First-principles data

According to r²SCAN+rVV10, the (010) surface plane of triclinic GaS2 (P-1) has a specific surface energy of 0.15 J/m2.
At the r2SCAN level, the (110) surface plane of ferroelectric Nb2Bi2SrO9 shows an IP of 6.24 eV.
At the r2SCAN level, tetragonal V8TaZr3Ca4O32 (I-42m) shows a crystallographic density D_x of 4.27 g/cm3, an E_compound − E_competing phases of 34 meV atom⁻¹, a cohesive energy of 6.37 eV/atom and a N(E_F) of 0.11 per eV per atom.
At the r2SCAN level, the (10-17) surface plane of rhombohedral AlFe8Sc3 (R3m) shows a specific surface energy of 2.10 J/m2.
At the r²SCAN+rVV10 level, cubic Sr3N2 (Ia-3) shows a B_0 of 56 GPa.
At the band alignment (HSE06, as a correction to r²SCAN+rVV10) level, the (0001) surface plane of trigonal MoSeS (P-3m1) (remark: edges about 0.8 eV deeper on a face of like energy) shows a HSE06 driving force for photocatalytic H₂ evolution at pH 7 of 0.34 eV, a HSE06 driving force for water oxidation at pH 7 of -0.56 eV and a limiting overpotential available for splitting neutral water on the most stable crystal face at the HSE06 level of -0.56 eV.
At the r²SCAN+U level, monoclinic Mo16Y15LaO48 (Cm) shows a V/N of 12.4 Å^3/atom.
At the r2SCAN level, TiNb5C5 (Cm) shows a net magnetic moment μ of 0.00 μB per atom.
According to r2SCAN, the (001) surface plane of triclinic Al2Zn3Ag4 (P-1) has an E_ads of H2O (r2SCAN) of -0.37 eV, an E_ads of NH3 (r2SCAN) of -0.67 eV and an adsorption energy of H2O relative to that of NH3 at the r²SCAN level of 0.307 eV.
At the r²SCAN+rVV10 level, trigonal Zn4SrTe5 (P3m1) shows a V/N of 31.6 Å^3/atom.
According to r²SCAN+rVV10, tetragonal Bi4Sr10O3 (I4/mmm) has a formation enthalpy of -1.71 eV/atom.
At the r2SCAN level, LuYO3 (P63cm) shows a formation enthalpy of -3.80 eV/atom.
At the HSE06 level, orthorhombic Zn3Sr2O5 (Amm2) shows a calculated smallest direct band-gap energy E_g,dir of 3.50 eV.
At the PBEsol level, monoclinic RhRu5 (Cm) shows a modulus of elasticity in shear of 199 GPa and a Young's modulus of 499 GPa.
At the r²SCAN+U level, triclinic Sr3Ca4PbCo4P8O32 (P1) shows a B_0 of 82 GPa.
According to r2SCAN, triclinic Ag8MnHf4O32P7 (P1) (remark: the magnetic order is undecided) has a largest site-resolved magnetic moment of 1.42 Bohr magnetons, a magnetization of 0.03 T and a ferromagnetic stabilization energy relative to the lowest competing magnetic order of 0.0 meV per magnetic atom.
At the r2SCAN level, triclinic Sn6TiLa17O36 (P1) shows a crystallographic density D_x of 5.90 g/cm3, an E_compound − E_competing phases of 131 meV atom⁻¹ and a cohesive energy of 6.33 eV/atom.
At the r2SCAN level, orthorhombic GaCa3Ge3 (Imm2) shows a B_0 of 53 GPa.
According to PBEsol, orthorhombic CoTmGe (Pnma) has a formation enthalpy of -0.75 eV/atom.
According to r2SCAN, hexagonal GaCuLi (P63/mmc) has an E_form of the lowest-energy stoichiometric antisite pair of 0.32 eV.
At the HSE06 level, tetragonal Ga2GeTe (I-42d) shows a wavenumber of the strongest Raman band above 50 cm⁻¹ at the HSE06 level of 174 1/cm, a HSE06-calculated scattering efficiency S of the strongest Raman band above 50 cm⁻¹ of 3949.3 10⁻⁹ per cm and steradian, a HSE06 Raman efficiency summed over all non-longitudinal modes above 50 cm⁻¹ of 12840.4 10⁻⁹ per cm and steradian, an area of the most intense Raman band as a percentage of the total spectral area (HSE06) of 31 % and a maximum phonon frequency ω_max at Γ (HSE06, no NAC) of 294 1/cm.
According to r2SCAN, tetragonal RuMgSb (P4/nmm) has a modulus of elasticity in shear of 43 GPa and a Young's modulus of 112 GPa.
At the r2SCAN level, hexagonal Bi3Ca5O (P63/mcm) shows a V/N of 26.9 Å^3/atom.
According to r2SCAN, trigonal Al15Ga32LuO72 (P3) has a formation enthalpy of -2.47 eV/atom.
At the r²SCAN+rVV10 level, a neutral As monovacancy in rhombohedral GeAs2Se4 (R-3m) (under arsenic-rich conditions) shows a defect formation enthalpy ΔH_f of 0.32 eV.
At the r2SCAN level, the (22-41) surface of Nb3AsTe3 (P63/m) shows a specific surface energy of 0.76 J/m2.
According to r2SCAN, the (110) surface of MgAg2Cd (Fm-3m) has an E_ads of H2O (r2SCAN) of -0.72 eV, an E_ads of NH3 (r2SCAN) of -0.90 eV and an adsorption energy of H2O relative to that of NH3 at the r²SCAN level of 0.179 eV.
At the r²SCAN+U level, tetragonal Sn2MnO6 (P42/mnm) shows a V/N of 11.1 Å^3/atom.
At the the study of a defect (r²SCAN, against HSE06's band edges) level, Mn replacing Ti in orthorhombic Ti2Ca3O7 (Cmc21) shows a ΔH_f of the defect at E_F = E_VBM + E_g/2 in its most favorable growth limit of -0.18 eV.
According to r2SCAN, the (110) surface of AgIn5S8 (Pmma) has a specific surface energy of 0.48 J/m2.
At the r²SCAN+D4 level, rhombohedral Sb2TeSe2 (R3m) shows a V/N of 29.2 Å^3/atom. Experimentally, Sb2TeSe2 (R3m) has a volume of 28.79 Å³/atom (diffraction).
At the r2SCAN level, ZnIn2SiN4 (I-42m) shows a formation enthalpy of -0.47 eV/atom.